According to DFT-r2SCAN, Ruddlesden-Popper Ba2SnO4 in I4/mmm (+1% uniaxial strain along [110]) has a volume per atom of 16.5 Å3/atom. Measurements on unstrained Ba2SnO4 (I4/mmm) find a volume of 16.17 Å³/atom (diffraction).
At the DFT-PBEsol level, AgP2 in P21/c (-1% biaxial strain in the (100) plane) (remark: without LO-TO splitting) shows a top zone-centre optical mode of 474 cm⁻¹.
According to M06-HF, Na2BiH in I4mm has a computed lowest direct bandgap of 5.281 eV.
At the DFT-PBEsol level, MgBe2ZnS4 in P-42m (+1% biaxial strain in the (001) plane) (remark: without LO-TO splitting) shows a top zone-centre optical mode of 550 cm⁻¹.